With SCAN, we obtain for orthorhombic Cu₃YSi₂ (space group Cmmm, No. 65) (remark: doubtful: it includes the strain energy of another functional's geometry) a formation energy of -0.4 eV per atom.
With PBEsol, we obtain for hexagonal Li₃Sb a mean atomic volume of 19 Å3/atom. In the lab, it shows a volume of 19.88 Å³/atom (diffraction).
With WC, we obtain for tetragonal Al₄CuMo (space group I4/mmm, No. 139) a N(E) within ~0.2 eV of E_F of 0.158 states/eV per atom.
With PBEsol0, we obtain for Mg5ZnO6 (space group P-6m2) (at 4 GPa) a calculated smallest direct gap of 5.374 eV.